DFT results

LAK gives Pb3ZrTi2O9 in P4mm a calculated band gap of 2.4 eV.
hybrid DFT (HSE06) predicts that GeSnO4 in Cmmm has a calculated minimum direct band gap of 2.423 eV.
SevenNet-0+D3(BJ) (machine-learned potential) predicts that ordered In0.5Ga0.5S in R3m, no. 160 has a minimum optical phonon frequency ω_min at the Γ point (imaginary modes negative) of 42.07 cm⁻¹.
DFT (r2SCAN) predicts that a freestanding sheet of gallium telluride (+2.4% in-plane biaxial strain) has an IP of 5.5 eV.
DFT-PBEsol predicts that NbZrSi2O8 in I-4m2, no. 119 ((110) biaxial strain, ε = -3%) has an atomic volume of 10 Å3/atom.
DFT-PBE predicts that Li3Al2Bi2 in C2/m, no. 12 ((010) biaxial strain, ε = +2%) has a density of electronic states g(E) within roughly 0.2 eV on either side of the Fermi level of 0.237 states/eV per atom.
In the lab, SrSe (Fm-3m) shows a volume of 30.23 Å³/atom (diffraction). WC gives rock salt strontium selenide in Fm-3m, no. 225 an atomic volume of 30 Å3/atom.
PBE+U gives V3MoCu2O8 in C2/m, no. 12 a net spin moment of 0.1 μ_B/atom.
PET-OMAD-S (machine-learned potential) predicts that Sn5Ge7Si4 in P3m1 (+1.5% shear strain between [1-100] and [11-20]) has an E_strain of 0.451 meV per atom and a shearing stress of 0.388 GPa.
HSE06@PBE gives thenardite (Na2SO4) in Fddd a calculated band gap of 7.3 eV.
DFT (LDA) gives Cd4SeTe3 in Pmm2 a calculated minimum direct band gap of 0.344 eV.
DFT (r2SCAN) gives Hf2Ti2AlN3 in P6_3/mmc, no. 194 (+2% (0001) biaxial strain, out-of-plane dimension fixed) (remark: doubtful) an E_strain of 14.13 meV per atom.
DFT-PBEsol predicts that Sr2Zn4TlIn in R-3m, no. 166 has an enthalpy of formation of -0.2 eV per atom.
rSCAN gives PdNiAg2 in Pmmm, no. 47 (ferromagnetically ordered) a net spin moment of 0.2 μ_B/atom.
DFT-PBEsol predicts that orthorhombic perovskite rubidium niobate ((001) biaxial strain, ε = -1.5%) has a calculated band gap of 2.2 eV.
rigid-ion Morse (force field) predicts that cobalt aluminate spinel has a minimum optical phonon frequency ω_min at the Γ point (imaginary modes negative) of 192.9 cm⁻¹.